Formula	Symmetry	System	Theory	Result	expt.
NaH	Fm-3m	-	DFT (r2SCAN)	average volume per atom 13.7 Å^3/atom	volume 14.53 Å³/atom (diffraction)
ZnGeN2	P-6m2	on the lattice of ZnSiN2	optB88-vdW	average DOS within approximately ±0.2 eV of the Fermi level 0.416 states/eV per atom	-
MgCdS2	P3m1	[1-100] axis strained uniaxially by +0.5%	PET-OMat-S (machine-learned potential)	average volume per atom 24.7 Å^3/atom	-
ZnSc2O4	Fd-3m	+2% biaxial strain in the (001) plane	rigid-ion Morse (force field)	average volume per atom 12.1 Å^3/atom	-